Computed values

When Sn$_2$Cu$_2$As$_3$Sb [C2] is calculated with hybrid DFT (HSE06), the calculated energy gap is 0.00 eV.
We ran DFT (PBEsol) on BaSrCdB2O6 [Cm] and found that its average volume per atom is 12.8 Å³/atom.
We ran DFT (PBEsol) on CrAg5 [Cmmm] (remark: doubtful) and found that its maximum spin magnetic moment on a single atom is 3.869 Bohr magnetons.
When GaInS$_2$ [R3m] (lattice fixed to that of InGaSe$_2$) is calculated with rVV10 (remark: without LO-TO splitting), the highest Γ-point phonon frequency is 282 cm⁻¹.
We ran DFT (r2SCAN) on W$_2$SrBaO$_8$ [I$\bar{4}$m2] and found that its conduction-band effective mass is 1.07 m₀.
When Ag$_3$Sc$_2$ [I4/mmm] (under an applied pressure of 2.5 GPa) is calculated with PET-OMat-S (machine-learned potential) (remark: without LO-TO splitting), the highest Γ-point phonon frequency is 218 cm⁻¹.
When RuIr$_3$ [P4/mmm] is calculated with DFT-LDA, the average volume per atom is 13.7 Å³/atom.
We ran DFT (r2SCAN) on Y$_2$InSc$_2$N$_5$ [C2/m] and found that its directionally averaged hole effective mass (harmonic mean) is 0.604 m₀.
We ran DFT (r2SCAN) on Ag$_3$Ni$_3$O$_4$ [R$\bar{3}$m] (remark: without LO-TO splitting) and found that its highest Γ-point phonon frequency is 669 cm⁻¹.
When CrRu5 [Cmmm] is calculated with PET-OMat-S (machine-learned potential) (remark: without LO-TO splitting), the highest Γ-point phonon frequency is 229 cm⁻¹.
When Cd$_3$MgTi$_8$ [C2/m] is calculated with DFT (PBEsol), the calculated energy gap is 0.00 eV.
When PdNa$_2$H$_6$ [Fm$\bar{3}$m] is calculated with PET-MAD-S 1.6 (machine-learned potential) (remark: without LO-TO splitting), the highest Γ-point phonon frequency is 2069 cm⁻¹.
We ran PET-MAD-S 1.6 (machine-learned potential) on SnPb3S3Se [R3m] and found that its average volume per atom is 27.0 Å³/atom.
When NbInF$_6$ [Fm$\bar{3}$m] is calculated with DD-r2SCANH, the calculated energy gap is 6.69 eV.
We ran DFT (PBEsol) on Cs2 F5 Zn1 [P4/mmm] and found that its formation energy per atom is -2.32 eV atom⁻¹.
We ran vdW-DF2 on Pd2PtSn [P4/mmm] (-4.5% biaxial strain in the (001) plane) and found that its mean density of states in a window of roughly ±0.2 eV centred on E$_F$ is 0.195 states/eV per atom, its mean Fermi velocity ⟨v$_F$⟩ is 2.975 10⁵ m/s, its E$_{strained}$ − E$_{unstrained}$ is 41.94 meV per atom and its mean in-plane normal stress in the tension-positive convention is -8.752 GPa.
When MgZnSi2P4 [Cm] is calculated with hybrid DFT (HSE06), the max. Γ phonon freq. (computed cell) is 516.1 cm⁻¹ and the mixing energy relative to MgSiP$_2$ and ZnSiP$_2$ in the Cm structure is 9.361 meV per atom.
We ran AM05 on Hf$_3$GeO$_8$ [P$\bar{4}$3m] and found that its calculated E$_g$^dir is 4.394 eV.
We ran DFT-LDA on Ga6P2As3Sb [P-4m2] (+3% biaxial strain in the (001) plane) and found that its lowest zone-centre optic mode frequency (negative when imaginary) is 44.24 cm⁻¹.
We ran DFT-LDA on CaFeC [P4/nmm] and found that its mean density of states in a window of roughly ±0.4 eV centred on E$_F$ is 0.621 states/eV per atom.
We ran DFT (PBEsol) on InVHfC [P$\bar{3}$m1] and found that its formation energy per atom is -0.56 eV atom⁻¹.
When AgSrSCl [P4/nmm] (+2.4% strain along [001], no Poisson relaxation) is calculated with AK13, the average high-frequency dielectric constant is 4.336 and the directionally averaged long-wavelength refractive index is 2.082.
When Na$_2$Rb$_2$STe [P4mm] is calculated with DFT (PBEsol), the conduction-band effective mass is 0.24 m₀.
When Pt$_2$PdZrSc$_2$ [C2/c] is calculated with SevenNet-0 (machine-learned potential), the lowest zone-centre optic mode frequency (negative when imaginary) is -45.37 cm⁻¹.
We ran DFT (r2SCAN) on AgY$_2$NaSe$_4$ [P2/m] (-3% strain along [010], no Poisson relaxation) and found that its E$_{strained}$ − E$_{unstrained}$ is 7.747 meV per atom and its σ$_{uniaxial}$ (tensile > 0) is -3.437 GPa.
Experimentally, CuYTe2 (P-3m1) has a band gap of 0.6 eV (low-temperature trigonal, ceramic). We ran hybrid DFT (HSE06) on CuYTe$_2$ [P$\bar{3}$m1] and found that its calculated energy gap is 0.95 eV.
When CrAs$_2$ [Pnnm] is calculated with SevenNet-0 (machine-learned potential) (remark: not the ground state; doubtful: it relaxed to a cell whose proportions differ from the given one's by over 8%), the average volume per atom is 16.9 Å³/atom.
We ran HSE03 on GaZr$_3$C [Pm$\bar{3}$m] (remark: without LO-TO splitting) and found that its highest Γ-point phonon frequency is 610 cm⁻¹.
When ZnCd$_5$MgTe$_7$ [R3m] is calculated with DFT (PBEsol), the bulk modulus B is 41 GPa.
When ThSe$_2$Cl$_2$ [C2/m] (under biaxial strain of -1.5% in the (001) plane) is calculated with DD-r2SCANH, the calculated E$_g$^dir is 2.811 eV.
When In$_2$B$_2$N$_2$SbAs [Cm] is calculated with MS0, the average volume per atom is 16.1 Å³/atom.
We ran HSEsol on Cu3Au-type Ni$_3$Pt (under biaxial strain of +2% in the (110) plane) and found that its calculated energy gap is 0.00 eV.